First-principles data

| crystal | symmetry | case | experimental value | theory | result |
|---|---|---|---|---|---|
| orthorhombic AlGa2N3 | Imm2, No. 44 | - | AlGa2N3 (alloy, P63mc): band gap = 4.09 eV (film, photoluminescence peak) | r2SCAN | calculated bandgap energy 2.9 eV |
| IrRh2Zn | I4/mmm | - | - | PBEsol | DOS within ~0.2 eV of E_F 0.729 states/eV per atom; ⟨v_F⟩ 3.632 10⁵ m/s; VRH shear modulus G 118.3 GPa; Hill-averaged Young's modulus 309.4 GPa; second-order elastic constant C11 367.5 GPa; second-order elastic constant C12 214.5 GPa |
| tetragonal IrScZn2 | I4/mmm, No. 139 | - | - | r2SCAN | DOS within ~0.2 eV of E_F 0.319 states/eV per atom; ⟨v_F⟩ 7.147 10⁵ m/s; directionally averaged bare plasma frequency 5.505 eV; intraband plasma energy for polarisation parallel to the basal plane 5.900 eV; free-carrier plasma energy in the c direction 4.614 eV; ρ_0λ averaged over transport directions 12.61 10⁻¹⁶ Ω m² |
| monoclinic gallium(III) sulfide | - | biaxially strained by +2.4% in the (001) plane | unstrained Ga2S3 (γ, F-43m): static permittivity = 7.5 (298 K, infrared reflectivity) | PBEsol | static dielectric constant 10 |